At the DFT (PBEsol) level, Yb3Pt4 [R-3] shows a density of states within about 0.4 eV of the Fermi energy of 6.564 states/eV per atom.

According to MVS, a zinc-on-magnesium substitution in MgTiFe4 [F-43m, No. 216] (1/4 substitution) (remark: doubtful) has a density of states within about 0.4 eV of the Fermi energy of 0.783 states/eV per atom, a spin polarization near the Fermi level of -56.57 %, a net μ_spin per cell of 31.06 μ_B and a highest spin magnetic moment among all atomic sites of 2.545 μ_B.

According to HSE06 hybrid DFT, a strontium-on-barium substitution in BaPd5 [P6/mmm, No. 191] (1/6 substitution) has a density of states within about 0.4 eV of the Fermi energy of 0.632 states/eV per atom.

At the HISS level, HfNi6Sb [P4/mmm, No. 123] shows a density of states within about 0.4 eV of the Fermi energy of 0.332 states/eV per atom.

According to HSE06 hybrid DFT, Sc2Ni4Pt4ZnAu [Pmm2] has a density of states within about 0.4 eV of the Fermi energy of 0.407 states/eV per atom.

According to rVV10, neutral antisite aluminum on the phosphorus sublattice in Zr6Al2P [P31m, No. 157] (54-site supercell) has a density of states within about 0.4 eV of the Fermi energy of 1.069 states/eV per atom.

According to vdW-DF2, the neutral cobalt vacancy in Mn2CoAl3 [P4/mmm, No. 123] (24-site supercell) has a density of states within about 0.4 eV of the Fermi energy of 0.575 states/eV per atom, a spin polarization near the Fermi level of -22.12 %, a net μ_spin per cell of 17.94 μ_B and a highest spin magnetic moment among all atomic sites of 2.311 μ_B.

At the HSE06 hybrid DFT level, neutral antisite rhodium on the aluminum sublattice in Ca2Rh3Al [R-3m, No. 166] (24-site supercell) shows a density of states within about 0.4 eV of the Fermi energy of 0.425 states/eV per atom.

According to DFT (PBEsol), strontium triarsenide [C2/m, No. 12] has a density of states within about 0.4 eV of the Fermi energy of 0.159 states/eV per atom.

At the DFT (PBEsol) level, neutral interstitial hydrogen in Mo2Si3C5 [Cm, No. 8] (30-site supercell) (remark: doubtful: the average over energy may be far from the value at the Fermi level itself, and can even change the other way) shows a density of states within about 0.4 eV of the Fermi energy of 0.371 states/eV per atom.

According to BEEF-vdW, AgCu2Al5 [Cm, No. 8] has a density of states within about 0.4 eV of the Fermi energy of 0.285 states/eV per atom.

According to HSE06 hybrid DFT, D019 Fe3Ga [P63/mmc] has a density of states within about 0.4 eV of the Fermi energy of 0.371 states/eV per atom, a spin polarization near the Fermi level of -33.08 % and a highest spin magnetic moment among all atomic sites of 3.081 μ_B. Experiment gives Fe3Ga (Fm-3m) an ordered moment of 1.7 μB (for Fe).

According to r2SCAN meta-GGA, AuTeSe [P2/c] has a density of states within about 0.4 eV of the Fermi energy of 0.303 states/eV per atom.

According to mBEEF, Pb substituting for Si in MnFe2Si [Fm-3m] (1 in 8) (remark: doubtful: the run may have ended in a false, metastable or unconverged electronic or spin state) has a density of states within about 0.4 eV of the Fermi energy of 1.026 states/eV per atom, a spin polarization near the Fermi level of -23.87 %, a net μ_spin per cell of 45.4 μ_B and a highest spin magnetic moment among all atomic sites of 2.680 μ_B.

At the HSE06 hybrid DFT level, a zirconium-on-calcium substitution in CaMgY2 [P4mm, No. 99] (1/8 substitution) shows a density of states within about 0.4 eV of the Fermi energy of 1.053 states/eV per atom.

According to r²SCAN-L, Sc4As2SeS [P2/m, No. 10] has a density of states within about 0.4 eV of the Fermi energy of 0.420 states/eV per atom.

At the r2SCAN meta-GGA level, the neutral scandium vacancy (next to 1 Ga, 4 Ru, 6 Sc and 3 Sn) in Sc4Ru2GaSn [R-3m, No. 166] (32-site supercell) shows a density of states within about 0.4 eV of the Fermi energy of 0.509 states/eV per atom.

According to DFT (PBEsol), a rhenium-on-molybdenum substitution in molybdenum mononitride [P3m1, No. 156] (1/18 substitution) has a density of states within about 0.4 eV of the Fermi energy of 0.559 states/eV per atom.

At the BLYP level, a lithium-on-calcium substitution (6-fold site) in Ca5Ir3O12 [P-62m, No. 189] (1/10 substitution) shows a density of states within about 0.4 eV of the Fermi energy of 0.597 states/eV per atom.

According to SCAN, SrLaAs2O8 [I-4, No. 82] has a density of states within about 0.4 eV of the Fermi energy of 0.758 states/eV per atom.

At the HSE06 hybrid DFT level, Sr2HfPt4Ge3 [C222, No. 21] shows a density of states within about 0.4 eV of the Fermi energy of 0.407 states/eV per atom.

At the rev-vdW-DF2 level, a rhenium-on-manganese substitution in MnAl6 [Cmcm, No. 63] (1/4 substitution) shows a density of states within about 0.4 eV of the Fermi energy of 0.309 states/eV per atom.

At the DFT-LDA level, HfCu2 [I4/mmm, No. 139] shows a density of states within about 0.4 eV of the Fermi energy of 0.439 states/eV per atom.

At the DFT (PBEsol) level, LaZr4Se8 [R-3m, No. 166] shows a density of states within about 0.4 eV of the Fermi energy of 0.401 states/eV per atom.

At the r²SCAN+D3(BJ)-ATM level, Ru substituting for Cu in L12 PdCu3 [Pm-3m] (1 in 24) shows a density of states within about 0.4 eV of the Fermi energy of 0.383 states/eV per atom, a spin polarization near the Fermi level of -9.26 % and a highest spin magnetic moment among all atomic sites of 1.744 μ_B.

According to DFT (PBEsol), CrAu5 [Cmmm, No. 65] has a density of states within about 0.4 eV of the Fermi energy of 0.421 states/eV per atom and a highest spin magnetic moment among all atomic sites of 3.647 μ_B.

At the r2SCAN meta-GGA level, PtTa2S6 [C2/m, No. 12] shows a density of states within about 0.4 eV of the Fermi energy of 0.099 states/eV per atom.

According to HSEsol, AuAg4Al [Cmmm, No. 65] has a density of states within about 0.4 eV of the Fermi energy of 0.253 states/eV per atom.

According to r²SCAN-L, a phosphorus-on-carbon substitution in a sheet of Sc4C2F3 (1/8 substitution) has a density of states within about 0.4 eV of the Fermi energy of 0.315 states/eV per atom.

At the DFT-LDA level, a neutral Ru vacancy (site 1 of 2) in NbWRu2O8 [Pmmm] (36-atom cell) shows a density of states within about 0.4 eV of the Fermi energy of 0.571 states/eV per atom.

At the r2SCAN meta-GGA level, a silicon-on-palladium substitution (site 2 of 2) in TiAl3-type Pd3In [I4/mmm, No. 139] (1/24 substitution) shows a density of states within about 0.4 eV of the Fermi energy of 0.394 states/eV per atom.

According to r2SCAN meta-GGA, Si11C [P3m1, No. 156] has a density of states within about 0.4 eV of the Fermi energy of 0.060 states/eV per atom.